Simulation summary

crystal  space group  case  measured  theory  remark  result
MgCd3SeTe3  P3m1  +1.5% [11-20] uniaxial strain  -  PBEsol+D3(BJ)  -  energy relative to the unstrained cell 0.702 meV/atom; uniaxial stress, positive in tension 0.522 GPa
monocalcium aluminate  P21/m  +2.4% [100] uniaxial strain  unstrained CaAl2O4 (P21/c): volume = 12.76 Å³/atom (diffraction)  DFT-r2SCAN  -  volume 10 Å³/atom
MnNiCu2  I4/mmm  -  -  HISS  without LO-TO splitting  highest zone-center phonon 259 cm-1
Co2NiAl2  R3m  -  -  PET-OMat-S (machine-learned potential)  -  volume 12 Å³/atom